Calculated properties

compound; space group; system; theory; remark; result; experimental value
In4AsSb3; I-42m; neutral In-on-As antisite, 32-atom cell, from the pure elements; LDA; doubtful: it includes the strain energy of another functional's geometry; defect formation enthalpy ΔH_f 1.1 eV; -
PdCo2Ta4Se12; -; neutral Se vacancy (site 6 of 6) in a sheet, supercell size: 38 atoms; PBEsol; -; valence band maximum below the vacuum level 5.2 eV; -
Cd2P2O7 (cadmium pyrophosphate); P-1; neutral O vacancy (site 1 of 7), supercell size: 44 atoms; HSE06; -; "calculated largest energy gap near the Fermi level 3.946 eV; calculated occupied-unoccupied gap 3.946 eV"; -
SrCaYAgSe4; P2/m; -; LDA; -; volume per atom 24 A^3/atom; -
In3Al2AsSb4; C2; -; mBEEF; doubtful: it includes the strain energy of another functional's geometry; formation energy -0.3 eV/atom; -
MgNb2S4; Pnnm; -; r2SCAN0; -; "calculated largest energy gap near the Fermi level 1.668 eV; calculated occupied-unoccupied gap 1.668 eV"; -
monoclinic lanthanum tantalate; P2_1/c; Hf-on-La substitution, substituted fraction x = 1/4; HSE06; doubtful: it includes the strain energy of another functional's geometry; substitutional energy 2.4 eV; -
HfZrSiGeO8; I-4m2; -; SOGGA; doubtful; effective mass of electrons 0.73 m_e; -
ScAuSn(10-10) surface; P6_3mc; 7.8 Å thick; r²SCAN; -; surface energy 1.4 J/m2; -
CoPd3Si4; Pm; Bi-on-Si substitution (site 4 of 4), substituted fraction x = 1/16; r2SCAN+rVV10+SOC; -; near-Fermi-level density of states (DOS, window half-width ≈ 0.4 eV) 0.278 states/eV per atom; -
ZrNbGa; I4/mmm; Zn-on-Ga substitution, substituted fraction x = 1/10; HSE06; -; near-Fermi-level density of states (DOS, window half-width ≈ 0.4 eV) 0.649 states/eV per atom; -
CuCoGaO4; Imma; Pb-on-Co substitution, substituted fraction x = 1/4; r²SCAN; not the ground state; largest on-site spin moment 2.762 μB; -
Pd6CuAs(100) surface; I4/mmm; 10.1 Å thick; HSE06; -; near-Fermi-level density of states (DOS, window half-width ≈ 0.2 eV) 0.476 states/eV per atom; -
Cu3NiAl4; P4/mmm; -; MS-B86bl; -; near-Fermi-level density of states (DOS, window half-width ≈ 0.4 eV) 0.239 states/eV per atom; -
rhombohedral KNbO3; R3m; Si substituting for O, 1 in 21; HSE06; -; "calculated largest energy gap near the Fermi level 1.427 eV; calculated occupied-unoccupied gap 1.242 eV; total magnetic moment per cell 2 μB; largest on-site spin moment 0.514 μB"; -
Pb4SnSTe4; Cm; As substituting for Te (site 4 of 4), 1 in 12; LDA; -; substitutional energy 0.9 eV; -
TiPt2Al4(10-11) surface; R-3m; 10.9 Å thick; HSE12s; -; "near-Fermi-level density of states (DOS, window half-width ≈ 0.2 eV) 0.254 states/eV per atom; spin polarization near the Fermi level -11.49 %; largest on-site spin moment 0.939 μB"; -
La2PbI2; P-3m1; Y substituting for La, 1 in 14; optB88-vdW; -; substitutional energy 0.2 eV; -
CdBr2 (cadmium(II) bromide); R-3m; 2D sheet, 1 layer thick; MVS; doubtful; reciprocal of the direction-averaged inverse hole effective mass 1.081 m_e; -
Na2AgTl3S6; C2/m; -; PBEsol; -; "D_calc 6.273 g/cm3; mean nearest-neighbour distance 2.666 Å; length of lattice vector a 6.785 Å; unit-cell edge length b 11.54 Å; unit cell dimension c 6.850 Å; conventional unit cell angle β 108.8 degrees"; -
NbMoCr2N2; P4mm; neutral antisite Nb on the Cr sublattice (site 2 of 2), 24-atom supercell, referenced to the pure elements; WC; doubtful: it includes the strain energy of another functional's geometry; defect formation enthalpy ΔH_f 0.1 eV; -
AlGa3Te10; Cm; -; rev-vdW-DF2; -; volume per atom 32 A^3/atom; -
Sc2RuZn2; I4/mmm; -; PET-MAD-S 1.6 (machine-learned potential); doubtful: it relaxed to a cell whose proportions differ from the given one's by over 8%; formation energy -0.5 eV/atom; -
Be8HfZr3; Fmmm; -; r²SCAN; -; calculated VBM–CBM gap 0.0 eV; -
MgMnGe; P4/nmm; -; PBEsol; -; "length of lattice vector a 3.829 Å; unit cell dimension c 6.451 Å; D_calc 5.332 g/cm3; mean nearest-neighbour distance 2.558 Å; shortest nearest-neighbor distance 2.448 Å"; a = 3.963, c = 6.55 Å (diffraction)
GaAlBSb3; Cm; -; PBEsol; -; formation energy 0.2 eV/atom; -
MgHfPt14; P4/mmm; neutral interstitial B, 32-atom supercell, referenced to the pure elements; MACE-MPA-0 (machine-learned potential); -; defect formation enthalpy ΔH_f -0.4 eV; -
ZrNb2C3; Immm; (010) surface, 4.5 Å film; HSE12s+SOC; -; near-Fermi-level density of states (DOS, window half-width ≈ 0.2 eV) 0.325 states/eV per atom; -
AgBiW2O8 (silver bismuth tungstate); C2/m; neutral O vacancy (site 2 of 5), supercell size: 24 atoms; DD-r2SCANH; -; "calculated largest energy gap near the Fermi level 2.570 eV; calculated occupied-unoccupied gap 2.570 eV"; -
Zr3Co2Au; P4/mmm; -; PBEsol+DMFT; -; "largest local d moment surviving at long times in the paramagnet 0.559 μB; max. d-shell μ_inst 1.518 μB; mass enhancement factor 1.522"; -
Gd2AgZn(110) surface; P4/mmm; 10.1 Å thick; r²SCAN; -; net magnetization 3.9 μB/atom; -
Cs2SrZn2S4(010) surface; C2/m; 6.1 Å thick; r2SCAN+D3(BJ)-ATM; -; surface energy 0.7 J/m2; -